DFT results

We ran HSE06 on barium bromate (Ba(BrO3)2) (C2/c) and found that its theoretical min. direct gap is 6.20 eV, its mass per unit volume is 3.85 g/cm³ and its energy above the convex hull of competing phases is 186 meV/atom. When VMn (Pm-3m) is calculated with r2SCAN, the atomic volume is 13.2 Å3/atom. Measurements on it find a volume of 12.19 Å³/atom (diffraction). We ran r2SCAN on the (111) face of Ba2Nd2Fe4O11 (Cmmm) and found that its surface formation energy is 1.14 J/m^2. We ran HSE06 on K2Pb2Te3 (Pnma) and found that its theoretical band gap is 1.58 eV. When Sr16CrSi7O32 (P1) is calculated with r2SCAN0, the atomic volume is 13.9 Å3/atom. We ran r2SCAN on Ca3LaP3 (P213) and found that its shear modulus is 33 GPa and its tensile modulus is 82 GPa. When HfZr2N (Cmc21) is calculated with r2SCAN, the degree of elongation of the equilibrium particle shape is 1.03, the degree of flatness of the equilibrium particle shape is 1.111, the percentage area of the main crystallographic form in the equilibrium habit is 35 %, the weighted surface energy γ̄ (Wulff shape) is 2.04 J/m^2, the E_form (5 nm NP) is -0.741 eV atom⁻¹ and the degree of sphericity of the equilibrium crystal habit is 0.95. When Ni_i in ordered MgSe0.5S0.5 (P-4m2) is calculated with the study of a defect (r2SCAN, against HSE06's band edges), the defect formation energy E_f (EF at midgap, most favorable chemical potentials) is 1.51 eV and the ΔEf of the interstitial (EF at mid-gap, μ of the pure element) is 1.51 eV. We ran HSE06 on Pb15Zr16SnO48 (Imm2) and found that its theoretical band gap is 3.37 eV. We ran r2SCAN on the (11-22) face of α-hafnium and found that its E_vac − EF is 3.68 eV. Measurements on Hf (hcp, P63/mmc) find a work function of 3.9 eV (photoemission). We ran HSE06 on TlY3N2 (P63/mmc) and found that its atomic volume is 18.8 Å3/atom. When Ba3Sc4O9 (R-3) (gap: HSE06, wavelength: 589, thickness: 500) is calculated with r2SCAN with independent particles and HSE06's gap, at long wavelengths, the zero-frequency IPA refractive index n(0) is 2.00 and the Δn(ω→0) in the IPA is 0.056. When CoSb2O4 (P42/mbc) is calculated with r2SCAN+U (on a learned potential's structures, which DFT didn't relax again where its forces were small, with any size correction from that potential's own relaxations), the migration energy Em of Cu_i along the easiest route is 0.281 eV. When the (021) face of Cu2ZnGeSeS3 (Cm) is calculated with r2SCAN+rVV10 (remark: may be polar), the surface formation energy is 0.70 J/m^2. When NaCl-type mercury polonide is calculated with r2SCAN, the mass per unit volume is 11.13 g/cm³, the energy above the convex hull of competing phases is 85 meV/atom, the cohesive energy of the solid is 1.30 eV atom⁻¹ and the DOS at EF is 0.63 per eV per atom. In the lab, it shows a density of 11.1 g/cm³ (halite type). When the (100) face of ordered Ta0.5Nb0.5O2 (I41/a) is calculated with r2SCAN, the E_vac − EF is 3.66 eV. We ran r2SCAN+rVV10 on Ho3TlC (Pm-3m) (remark: 4f moments left out) and found that its net magnetic moment μ is 0.00 μ_B/atom. When the (0001) face of Sr3Pd7B2 (R-3m) is calculated with r2SCAN (remark: on (0001), with the saddle 0.57 eV below the gas), the dissociative adsorption barrier of gas-phase H2S (r2SCAN) is 0.00 eV. We ran the study of a defect (r2SCAN, against HSE06's band edges) on B_Ge in Ag2GeS3 (Cmc21) and found that its defect formation energy E_f (EF at midgap, most favorable chemical potentials) is 0.50 eV and its E_form (lowest-energy defect site, midgap EF, growth conditions favouring the defect) is 0.50 eV. We ran G0W0@r2SCAN (with r2SCAN's spin-orbit coupling added) on K2Cd(SeO4)2·2H2O (P-1) and found that its theoretical minimum direct band gap (G0W0+SOC) is 6.77 eV and its theoretical difference between the direct and fundamental band gaps (G0W0+SOC) is 0.15 eV. When a neutral O vacancy in Al2Mo3O12 (Pbcn) is calculated with r2SCAN, the change in net magnetic moment per vacancy is 0.00 μB. We ran r2SCAN on molybdenum digermanide (MoGe2) (P6222) and found that its atomic volume is 15.1 Å3/atom. In the lab, MoGe2 (Pnma) shows a volume of 15.65 Å³/atom (diffraction). When C6H12O (Pc) is calculated with r2SCAN+rVV10, the shear modulus is 7 GPa and the tensile modulus is 17 GPa. We ran r2SCAN+rVV10 on lutetium(III) telluride (Lu2Te3) (Fddd) and found that its atomic volume is 32.5 Å3/atom. We ran r2SCAN on the (10-12) face of ZrBi (P63/mmc) and found that its surface formation energy is 0.76 J/m^2. We ran r2SCAN on PrCu4Ga8 (I4/mmm) and found that its atomic volume is 15.6 Å3/atom. When Al2SiTe (P-3m1) is calculated with HSE06, the theoretical band gap is 0.47 eV. When the (100) face of B20 chromium monogermanide is calculated with PBEsol, the surface formation energy is 1.77 J/m^2. We ran r2SCAN on Sr8Bi11TaO38 (P2) and found that its bulk modulus B is 57 GPa. We ran r2SCAN+rVV10 on TlBS2 (R-3m) and found that its mass per unit volume is 5.66 g/cm³, its energy above the convex hull of competing phases is -29 meV/atom and its cohesive energy of the solid is 4.24 eV atom⁻¹. When the (10-11) face of HfBe2 (P6/mmm) is calculated with r2SCAN, the surface formation energy is 2.10 J/m^2. We ran the study of a defect in DD-RSH-CAM (with r2SCAN's lattice and size correction) on Mo_Ta in Zn4Ta2O9 (P-3c1) and found that its donor level below the CBM (DD-RSH-CAM) is 2.53 eV, its EA − E_VBM of the defect (DD-RSH-CAM) is 4.18 eV and its deepest defect level from the nearest band edge (DD-RSH-CAM) is 2.53 eV.